First-principles data

[PET-OMat-S (machine-learned potential)] B1 VC, +1% biaxial strain parallel to (001): volume per atom = 9 Å³ per atom; vs experimental value: unstrained VC (Fm-3m): volume = 9.14 Å³/atom (diffraction)
[SevenNet-l3i5 (machine-learned potential)] orthorhombic PbCl₂, [100] axis strained uniaxially by -1.6%: volume per atom = 28 Å³ per atom; vs experimental value: unstrained PbCl2 (Pnma): volume = 25.91 Å³/atom (diffraction)
[r²SCAN] rhombohedral NbW in No. 166: volume per atom = 17 Å³ per atom
[GGA-PBE] cubic Cd₃Sb₂ in No. 224: volume per atom = 32 Å³ per atom
[SevenNet-l3i5 (machine-learned potential)] MoAlB MAB phase in No. 63, 10 GPa: volume per atom = 11 Å³ per atom; vs experimental value: MoAlB (Cmcm) at ambient pressure: volume = 11.61 Å³/atom (diffraction)
[GGA-PBE] tetragonal ordered CsSnCl₁.₅Br₁.₅ in No. 99, [100] axis strained uniaxially by -0.8%: volume per atom = 38 Å³ per atom
[PBE+U] hexagonal CuCrGeO₄ in No. 180: volume per atom = 17 Å³ per atom
[PET-MAD-S 1.6 (machine-learned potential)] cubic NiSi₂ in No. 225, [110] axis strained uniaxially by -1%: volume per atom = 13 Å³ per atom; vs experimental value: unstrained NiSi2 (Fm-3m): volume = 13.17 Å³/atom (diffraction)
[r²SCAN] cubic CsPbBr₃ in No. 221: volume per atom = 42 Å³ per atom; vs experimental value: volume = 40.45 Å³/atom (diffraction)
[GGA-PBE] TaNiSi4 in R-3m: volume per atom = 15 Å³ per atom
[LDA] tetragonal PbZrO₃ in No. 99: volume per atom = 14 Å³ per atom; vs experimental value: PbZrO3 (Pbam): volume = 14.25 Å³/atom (300 K, diffraction)
[EAM (force field)] tetragonal WTi₂ in No. 139, +0.75% biaxial strain parallel to (001): volume per atom = 17 Å³ per atom
[GGA-PBEsol] orthorhombic CoIrAl₂ in No. 51: volume per atom = 13 Å³ per atom
[PET-MAD-S 1.6 (machine-learned potential)] tetragonal Nb₂AgCu in No. 99: volume per atom = 16 Å³ per atom
[Buckingham (force field)] anatase (TiO₂), +1.6% biaxial strain parallel to (100): volume per atom = 12 Å³ per atom; vs experimental value: unstrained TiO2 (I41/amd): volume = 11.36 Å³/atom (diffraction)
[GFN1-xTB (tight binding)] InGaN2 in P-4m2: volume per atom = 15 Å³ per atom